DFT results

At the PBEsol level, O7Sc3Ta (C2221) shows a lattice constant a of 7.205 Å, a lattice parameter b of 9.990 Å, a c-axis lattice parameter of 7.065 Å, a volumetric mass density of 5.588 g/cm³, a nearest-neighbor distance averaged over all atoms of 2.015 Å and a shortest Sc–neighbor distance in the first coordination shell of 2.052 Å.

According to PBEsol, ordered Ga0.75Al0.25N (Pm) ((001) in-plane biaxial strain of -2.25%) has a lattice constant a of 5.027 Å, a lattice parameter b of 3.094 Å, a c-axis lattice parameter of 5.563 Å, a volumetric mass density of 5.608 g/cm³, a nearest-neighbor distance averaged over all atoms of 1.901 Å and a shortest Ga–neighbor distance in the first coordination shell of 1.918 Å.

According to PBEsol, AlN4Sc2Y (C2) has a lattice constant a of 6.325 Å, a lattice parameter b of 12.64 Å, a c-axis lattice parameter of 5.537 Å, a volumetric mass density of 4.781 g/cm³, a nearest-neighbor distance averaged over all atoms of 2.153 Å and a ∠(a, c) of the conventional cell of 124.7 deg.

At the PBE level, chalcopyrite AgAlSe2 (I-42d) (at 3 GPa) shows a lattice constant a of 5.944 Å, a c-axis lattice parameter of 10.88 Å, a volumetric mass density of 5.058 g/cm³, a nearest-neighbor distance averaged over all atoms of 2.450 Å, a shortest Al–neighbor distance in the first coordination shell of 2.391 Å and a d_max from Al to its first coordination shell of 2.391 Å. Experiment gives AgAlSe2 (I-42d) at ambient pressure a = 5.968 Å. Experiment gives AgAlSe2 (chalcopyrite, I-42d) at ambient pressure a density of 5.07 g/cm³ (X-ray).

At the rev-vdW-DF2 level, O5SnW (Pmma) ((001) in-plane biaxial strain of -0.8%) shows a lattice constant a of 3.842 Å, a lattice parameter b of 3.692 Å, a c-axis lattice parameter of 14.69 Å, a volumetric mass density of 6.099 g/cm³, a nearest-neighbor distance averaged over all atoms of 1.899 Å and a shortest O–neighbor distance in the first coordination shell of 1.711 Å.

At the PBEsol level, Ge2N4Si (Pm) shows a lattice constant a of 7.907 Å, a lattice parameter b of 3.024 Å, a c-axis lattice parameter of 7.913 Å, a volumetric mass density of 4.647 g/cm³, a nearest-neighbor distance averaged over all atoms of 1.786 Å and a ∠(a, c) of the conventional cell of 120.0 deg.

According to PBE, NbSiC2 (R3m) has a lattice constant a of 3.208 Å, a c-axis lattice parameter of 16.69 Å, a volumetric mass density of 4.858 g/cm³, a nearest-neighbor distance averaged over all atoms of 1.968 Å, a shortest Si–neighbor distance in the first coordination shell of 1.929 Å and a d_max from Si to its first coordination shell of 1.959 Å.

At the LDA level, H6LaNd (R-3m) ((0001) in-plane biaxial strain of +0.75%) shows a lattice constant a of 3.818 Å, a c-axis lattice parameter of 18.53 Å, a volumetric mass density of 6.159 g/cm³, a nearest-neighbor distance averaged over all atoms of 2.273 Å, a shortest La–neighbor distance in the first coordination shell of 2.349 Å and a d_max from La to its first coordination shell of 2.366 Å.

According to rev-vdW-DF2, CrSSe (P3m1) (-4.5% biaxial strain in the (0001) plane) has a lattice constant a of 3.229 Å, a c-axis lattice parameter of 5.872 Å, a volumetric mass density of 5.104 g/cm³, a nearest-neighbor distance averaged over all atoms of 2.352 Å, a shortest Se–neighbor distance in the first coordination shell of 2.486 Å and a d_max from Se to its first coordination shell of 2.486 Å.

According to PBEsol, Au4Pd (C2/m) has a lattice constant a of 9.431 Å, a lattice parameter b of 2.906 Å, a c-axis lattice parameter of 6.954 Å, a volumetric mass density of 18.05 g/cm³, a nearest-neighbor distance averaged over all atoms of 2.820 Å and a ∠(a, c) of the conventional cell of 120.3 deg.

At the PBEsol level, GeNiRuSi (Pmn21) shows a lattice constant a of 3.071 Å, a lattice parameter b of 5.507 Å, a c-axis lattice parameter of 6.263 Å, a volumetric mass density of 8.168 g/cm³ and a nearest-neighbor distance averaged over all atoms of 2.359 Å.

According to r2SCAN, MoN3Ti2 (Immm) (at 12 GPa) has a lattice constant a of 2.948 Å, a lattice parameter b of 4.216 Å, a c-axis lattice parameter of 9.044 Å, a volumetric mass density of 6.906 g/cm³, a nearest-neighbor distance averaged over all atoms of 2.077 Å and a shortest Ti–neighbor distance in the first coordination shell of 2.056 Å.

According to PBEsol, Mg3Se2Te (P3m1) has a lattice constant a of 4.331 Å, a c-axis lattice parameter of 20.97 Å, a volumetric mass density of 3.496 g/cm³, a nearest-neighbor distance averaged over all atoms of 2.604 Å, a shortest Mg–neighbor distance in the first coordination shell of 2.573 Å and a d_max from Mg to its first coordination shell of 2.794 Å.

According to LDA, Ti2Fe4SnC (P4/mmm) (at 10 GPa) has a lattice constant a of 3.888 Å, a c-axis lattice parameter of 5.666 Å, a volumetric mass density of 8.723 g/cm³, a nearest-neighbor distance averaged over all atoms of 2.365 Å, a shortest Ti–neighbor distance in the first coordination shell of 2.322 Å and a d_max from Ti to its first coordination shell of 2.833 Å.

According to PBE, ordered Pb3WO5Br1.5Cl0.5 (Amm2) has a lattice constant a of 11.35 Å, a lattice parameter b of 5.732 Å, a c-axis lattice parameter of 13.58 Å, a volumetric mass density of 7.697 g/cm³, a nearest-neighbor distance averaged over all atoms of 2.276 Å and a shortest W–neighbor distance in the first coordination shell of 1.734 Å.

At the r2SCAN level, lead(II) zirconate (Cmcm) ([100] axis strained uniaxially by +1.6%) shows a lattice constant a of 8.340 Å, a lattice parameter b of 8.285 Å, a c-axis lattice parameter of 8.276 Å, a volumetric mass density of 8.047 g/cm³, a nearest-neighbor distance averaged over all atoms of 2.195 Å and a shortest Pb–neighbor distance in the first coordination shell of 2.493 Å. Measurements on unstrained PbZrO3 (Pbam) find a density of 8.3 g/cm³.

According to PBE, MgCdSn2O6 (R3) has a lattice constant a of 5.450 Å, a c-axis lattice parameter of 14.63 Å, a volumetric mass density of 6.221 g/cm³ and a nearest-neighbor distance averaged over all atoms of 2.091 Å.

At the LDA level, rhombohedral lanthanum aluminium oxide (R-3c) ([1-100] axis strained uniaxially by +0.8%) shows a lattice constant a of 5.335 Å, a c-axis lattice parameter of 12.95 Å, a volumetric mass density of 6.718 g/cm³, a nearest-neighbor distance averaged over all atoms of 2.003 Å, a shortest La–neighbor distance in the first coordination shell of 2.481 Å and a d_max from La to its first coordination shell of 2.857 Å. Experimentally, unstrained LaAlO3 (perovskite, R-3c) has a = 3.778 Å (pseudocubic one-formula cell) and a density of 6.532 g/cm³ (from unit-cell volume).

According to PBE, ordered Sn0.25Ge0.375Si0.375 (Cm) ([100] axis strained uniaxially by -0.5%) has a lattice constant a of 13.68 Å, a lattice parameter b of 4.155 Å, a c-axis lattice parameter of 7.210 Å, a volumetric mass density of 4.434 g/cm³, a nearest-neighbor distance averaged over all atoms of 2.477 Å and a shortest Ge–neighbor distance in the first coordination shell of 2.388 Å.

At the PBE level, orthorhombic lanthanum vanadium trioxide ((001) in-plane biaxial strain of +1%) shows a lattice constant a of 5.650 Å, a lattice parameter b of 7.962 Å, a c-axis lattice parameter of 5.494 Å, a volumetric mass density of 6.392 g/cm³, a nearest-neighbor distance averaged over all atoms of 2.095 Å and a shortest O–neighbor distance in the first coordination shell of 2.012 Å. Measurements on LaVO3 (Pnma) find a = 5.554, c = 7.85 Å (Guinier X-ray diffraction, on the paper's own axes).

At the PBE+D3(BJ) level, S6Sn2Ti (P-3m1) shows a lattice constant a of 3.579 Å, a c-axis lattice parameter of 17.16 Å, a volumetric mass density of 4.167 g/cm³, a nearest-neighbor distance averaged over all atoms of 2.526 Å, a shortest Ti–neighbor distance in the first coordination shell of 2.461 Å and a d_max from Ti to its first coordination shell of 2.461 Å.

According to r2SCAN+rVV10, Pd4Se5SnTe5 (P3m1) ([1-100] axis strained uniaxially by -2.25%) has a lattice constant a of 3.888 Å, a c-axis lattice parameter of 26.23 Å, a volumetric mass density of 7.520 g/cm³, a nearest-neighbor distance averaged over all atoms of 2.656 Å, a shortest Se–neighbor distance in the first coordination shell of 2.536 Å and a d_max from Se to its first coordination shell of 2.592 Å.

At the PBEsol level, SnSi3C2Ge2 (Pmm2) (-0.75% uniaxial strain along [010]) shows a lattice constant a of 3.191 Å, a lattice parameter b of 3.754 Å, a c-axis lattice parameter of 10.83 Å, a volumetric mass density of 4.764 g/cm³, a nearest-neighbor distance averaged over all atoms of 2.068 Å and a shortest Ge–neighbor distance in the first coordination shell of 2.352 Å.

At the PBEsol level, γ-tungstia ((001) in-plane biaxial strain of +1%) shows a lattice constant a of 7.691 Å, a lattice parameter b of 7.574 Å, a c-axis lattice parameter of 7.647 Å, a volumetric mass density of 6.913 g/cm³, a nearest-neighbor distance averaged over all atoms of 1.811 Å and a shortest O–neighbor distance in the first coordination shell of 1.804 Å. Experimentally, WO3 (monoclinic, P21/c) has a = 7.297, b = 7.528, c = 7.68 Å (powder, P21/n setting, XRD Rietveld refinement, on the paper's own axes). Experimentally, unstrained WO3 (monoclinic, P21/c) has a density of 7.2 g/cm³.